crystal	symmetry	case	functional	remark	result	measured
NaTaN₂ (110) surface	I4̄2d, tetragonal	t_film = 11.3 Å	PET-MAD-S 1.6 (machine-learned potential)	-	surface energy 1.9 J/m²	-
ErSeO₃Cl (010) surface	Pnma, orthorhombic	t_film = 10.4 Å	SevenNet-l3i5 (machine-learned potential)	-	surface energy 0.3 J/m²	-
RuNi (112̄0) surface	P3m1, trigonal	t_film = 5.2 Å	HSE06	doubtful: it includes the strain energy of another functional's geometry	surface energy 2.0 J/m²	-
bismuth oxyselenide	C2/c, monoclinic	-	r2SCAN	-	volume 20 Å³ per atom	Bi2O2Se (I4/mmm): volume 18.49 Å³/atom (diffraction)